Computed values

With HSE06, we obtain for distrontium stannate (P4₂/ncm, No. 138) ((001) biaxial strain, ε = +3.6%) a theoretical band gap of 4.14 eV. Experiment gives unstrained Sr2SnO4 (Cmce) an optical gap of 4.6 eV (roughly, at an unstated temperature, by optical absorption).
With HSE06, we obtain for Ni₃Cu₃Ga₂ intermetallic (Pmmm, No. 47) ((010) biaxial strain, ε = +3%) a theoretical band gap of 0.00 eV.
Calculations on Ba₂PbWO₆ (barium lead tungsten oxide) (C2/m, No. 12) with HSE06 yield a theoretical band gap of 2.98 eV.
With HSE06, we obtain for BeHgCuTe₃ (beryllium mercury copper telluride) (Imm2, No. 44) a theoretical band gap of 0.00 eV.
Calculations on HfClI₃ (P6₃mc, No. 186) with vdW-DF yield a theoretical band gap of 2.92 eV.
With TM, we obtain for Mg3BeN2O (P4/mmm) a theoretical band gap of 1.28 eV.
Calculations on C₆H₄S₄ (P2₁/c, No. 14) (4.5 GPa) with HSE06+D3(BJ) yield a theoretical band gap of 1.75 eV.
With PBEsol+DMFT, we obtain for Y₂FeC (yttrium iron carbide) (Immm, No. 71) ((001) biaxial strain, ε = +0.5%) a theoretical band gap of 0.00 eV.